Calculated properties

crystal, symmetry, case, experiment, functional, remark, result
M'-LuTaO4, -, "Hf dopant on a Lu site, 1 in 4", -, PBEsol, -, ΔE_sub 1.97 eV
Zr2RuGa3, P63/mmc, -, -, HSE06, -, computed band-gap energy 0.00 eV
ZrSn3Se8, P-1, "I substituting for Se (site 1 of 4), 1 in 16", -, MS-PBEl, doubtful: it includes the strain energy of another functional's geometry, ΔE_sub -0.24 eV
6H hexagonal perovskite Ba3SrTa2O9, -, -, "a = 6.078, c = 15.336 Å (diffraction)", r2SCAN, -, a 6.089 Å; c lattice constant 15.50 Å